DFT results

[GGA-PBEsol] FeCdO₄ (Imma), P = 9 GPa: magnetization M = 0.3 μB per atom
[r2SCAN meta-GGA] Cs₄Mn₂O₅ (Cm): magnetization M = 0.7 μB per atom
[GGA-PBEsol] LaCo₂As₂ (I4/mmm): magnetization M = 0.3 μB per atom [lab value: saturation moment per atom 0.2 μB (single crystal, 2 K, magnetization against field)]
[r2SCAN+rVV10] Ba2FeNbO6 (P4/mmm), -3% biaxial strain in the (110) plane, other dimensions held (remark: not the ground state): magnetization M = 0.5 μB per atom
[r2SCAN meta-GGA] BaSrZrRuO₆ (Pmmm) (remark: doubtful): magnetization M = 0.2 μB per atom
[PBE+U] Ni₂PbSn₂O₈ (R3̄m): magnetization M = 0.0 μB per atom
[GGA-PBEsol] Na₃Fe₃PdO₈ (R3̄m) (remark: not the ground state; doubtful: the cells may be in different spin or electronic states, so their differences needn't come from the stated change): magnetization M = 0.9 μB per atom
[rev-vdW-DF2] TiAl₃O₆ (R3), +2.25% equibiaxial strain in (0001), other strain components zero: magnetization M = 0.1 μB per atom